DFT results

formula; space group; case; observed; theory; remark; result
Co6Mg3Al2Si; Immm; at 1.5 GPa; -; HSEsol; -; DOS near E_F (about ±0.4 eV) 0.201 states/eV per atom
B2 VRu; -; +2.4% uniaxial strain along [111]; -; GGA-PBEsol; -; "DOS near E_F (about ±0.2 eV) 1.682 states/eV per atom; average Fermi velocity 2.952 10⁵ m/s; strain energy per atom 6.318 meV per atom; longitudinal stress in uniaxial tension (+) or compression (−) 6.557 GPa"
FePt2Ni4; C2/m; -; -; HSE; -; "DOS near E_F (about ±0.2 eV) 0.353 states/eV per atom; degree of spin polarisation around E_F -36.94 %; maximum spin magnetic moment on a single atom 3.431 Bohr magnetons"
Fe2Pt2Ni3; Cmmm; -; -; r²SCAN; -; "DOS near E_F (about ±0.2 eV) 0.770 states/eV per atom; degree of spin polarisation around E_F -63.58 %; maximum spin magnetic moment on a single atom 2.983 Bohr magnetons"
Ru4PdGa5; P4/mmm; -; -; DFT-LDA; -; DOS near E_F (about ±0.2 eV) 0.690 states/eV per atom
β-silicon nitride; -; -0.8% uniaxial strain along [0001]; Si3N4 (amorphous): electron mass = 0.5 m_e (film, approximate value); GGA-PBEsol; -; electron effective mass 0.50 m_e
Nb6MoPd; Fmmm; -; -; vdW-DF-cx; -; DOS near E_F (about ±0.4 eV) 0.885 states/eV per atom
Sr2SnRuO6; C2/m; -; -; HSE; -; magnetic moment per atom 0.20 μB per atom
YGa3; Pm-3m; -; -; HISS; -; V/N 19.2 A^3/atom
SrLaFeSnO6; Pc; -; -; GGA-PBEsol; not the ground state; electron effective mass 1.64 m_e
potassium azide; R-3m; -; KN3 (I4/mcm): highest zone-centre phonon = 2030 cm⁻¹ (powder, IR spectroscopy); MACE-MPA-0 (machine-learned potential); without LO-TO splitting; highest Γ-point phonon frequency 2197 cm^-1
Zr4CrAlN2; P-6m2; -; -; HSE; doubtful; calculated bandgap 0.00 eV
Y3AgPd2Si2Ge; Amm2; -; -; r²SCAN; -; V/N 19.4 A^3/atom
NbV2C2; R-3m; -; -; BEEF-vdW; -; DOS near E_F (about ±0.2 eV) 0.547 states/eV per atom
CaAlCuS3; Cmcm; -; -; GGA-PBEsol; -; V/N 17.2 A^3/atom
V5MoFe4; P4/mmm; -; -; rVV10; -; "elastic tensor component C33 322.4 GPa; elastic tensor component C44 67.10 GPa; maximum spin magnetic moment on a single atom 1.047 Bohr magnetons; magnetocrystalline anisotropy energy (MAE, easy axis positive) -0.006 meV per atom; magneto-crystalline anisotropy energy (MAE) per volume (positive values favour an easy axis) -0.073 MJ/m³; element-resolved orbital moment for the most magnetic element 0.020 Bohr magnetons"